Compound & Space group & Theory & Atomic volume [Å³ per atom] & expt. \\
\hline
BeZnGe2As4 & I-42m & r2SCAN+rVV10 & 20.8 & - \\
tetragonal vanadyl arsenate & P4/n, tetragonal & r2SCAN+D4 & 11.9 & VO(AsO4) (P21/c): volume = 11.92 Å³/atom (298 K, diffraction) \\